DFT results

Within PET-OMAD-S (machine-learned potential), KCd4P3 (R-3m, #166) ((0001) biaxial strain, ε = -1.5%) is found to have a V/N of 23 Å^3/atom. In experiments on unstrained KCd4P3 (R-3m), the volume is 24.20 Å³/atom (200 K, diffraction).
Within HSE, InAlAsP (Pmm2) is found to have a theoretical bandgap of 1.8 eV.
Within GGA-PBEsol, V2CdP2 (P4mm, #99) (pressurized to 10 GPa) is found to have a V/N of 16 Å^3/atom.
NiZrF6 (Fm-3m) was studied in RPBE, where its theoretical bandgap equals 1.6 eV.